Computed values

At the PBEsol level, InBi (space group Immm) shows a calculated E_g of 0.0 eV.
At the PW91 level, monoclinic ScIn2Cu3O6(010) surface (space group C2/m) (9.8 Å film) shows a calculated E_g of 0.8 eV.
Measurements on Ir (Fm-3m) find a band gap of 0 eV (a metal, no gap). At the SCAN level, fcc Ir shows a calculated E_g of 0.0 eV.
At the HSE06 level, HfTiZr2O8 (space group P1) shows a calculated E_g of 4.8 eV.
In the lab, CdAg (Pm-3m) shows a band gap of 0 eV (metallic, no gap). At the LDA level, tetragonal CdAg (space group P4/mmm) shows a calculated E_g of 0.0 eV.
According to LDA, Mg2ZnS3 (space group I-4m2) has a calculated E_g of 2.6 eV.
Experimentally, PdSe2 (layered pentagonal, Pbca) has a band gap of 0.49 eV (300 K, photoconductor spectral response). According to r2SCAN+rVV10, PdSe2 (space group Pa-3) has a calculated E_g of 0.0 eV.
According to PBE0@PBE, the (100) surface of KLaPdO3 (space group C2/m) (6.5 Å film) has a calculated E_g of 2.8 eV.
Measurements on SnSSe (alloy, P-3m1) find a band gap of 1.59 eV (nanostructure, diffuse reflectance). At the HSE06@PBE level, a nanosheet of monoclinic SnSSe (space group C2/m) (2 layers) shows a calculated E_g of 1.5 eV.
According to WC, tetragonal Hf2Si(100) surface (space group I4/mcm) (12.9 Å film) has a calculated E_g of 0.0 eV.
According to HSE06, monoclinic NbVO5(010) surface (space group Cm) (3.7 Å film) has a calculated E_g of 3.8 eV.
At the HSE06@PBE level, trigonal CdHgS2(11-20) surface (space group P3m1) (6.3 Å film) shows a calculated E_g of 2.5 eV.